How well do first-principles methods describe NaCl-type ErSb?

### Formation energy
| source | value | notes |
|---|---|---|
| lab | -226.7 kJ/mol, or -1.175 eV/atom | formation enthalpy, EMF |
| lab | -218 kJ/mol, or -1.13 eV/atom | formation enthalpy, direct-reaction calorimetry |
| DFT-r2SCAN | -1.342 eV/atom | calculated |
| r2SCAN+rVV10 | -1.349 eV/atom | calculated |

### Mean speed of sound
| source | value | notes |
|---|---|---|
| lab | 2.4 km/s | rocksalt, ceramic, 300 K, pulse-echo ultrasound |
| r2SCAN+rVV10 | 2.54 km/s | calculated |

### Lattice constant a
| source | value | notes |
|---|---|---|
| lab | 6.106 Å | NaCl type |
| lab | 6.117 Å | polycrystal, powder X-ray diffraction |
| lab | 6.11 Å | powder |
| DFT-PBE | 6.244 Å | calculated |
| DFT-PBEsol | 6.13 Å | calculated |

### Volume
| source | value | notes |
|---|---|---|
| lab | 28.46 Å³/atom | diffraction |
| r2SCAN+rVV10 | 28.47 Å³/atom | calculated |
| DFT-r2SCAN | 28.88 Å³/atom | calculated |
| SevenNet-l3i5 (machine-learned potential) | 29.17 Å³/atom | calculated |
| DFT-PBEsol | 28.8 Å³/atom | calculated |
| PET-OMat-S (machine-learned potential) | 29.16 Å³/atom | calculated |
| DFT-PBE | 30.44 Å³/atom | calculated |

### Debye temperature
| source | value | notes |
|---|---|---|
| lab | 237 K | - |
| r2SCAN+rVV10 | 247 K | calculated |